DFT results

| compound | symmetry | case | method | volume [Å³ per atom] | expt. |
|---|---|---|---|---|---|
| BeCO3 | Cc | - | hybrid DFT (HSE06) | 9.1 | - |
| CaZn2F6 | C2/m | - | DFT (r2SCAN) | 13.5 | - |
| double perovskite Ba2LuBiO6 | - | - | DFT-PBE | 16.0 | - |
| Ba4SrTl2Bi | I4/mcm, #140 | - | DFT-PBEsol | 39.9 | - |
| CaMg2Bi2 | P-3m1, #164 | - | DFT-PBE | 30.7 | volume 29.57 Å³/atom (173 K, diffraction) |
| Nb7Sn | Im-3m, #229 | - | DFT-PBE | 18.5 | - |
| Ba3TaAs3Te | P6322, #182 | spin polarisation off | DFT (r2SCAN) | 33.5 | - |
| KLi2Gd2As3 | R-3m, #166 | - | DFT (r2SCAN) | 23.7 | - |
| BeF2 | I-42d, #122 | - | hybrid DFT (HSE06) | 13.4 | BeF2 (P6222): volume 12.43 Å³/atom (diffraction) |
| RbPtF3 | Pm-3m, #221 | - | DFT (r2SCAN) | 16.7 | - |
| Li2PdO2 | Immm, #71 | - | DFT (r2SCAN) | 10.3 | volume 10.41 Å³/atom (diffraction) |
| Ca5InSi2 | I4/mcm, #140 | - | DFT (r2SCAN) | 28.9 | - |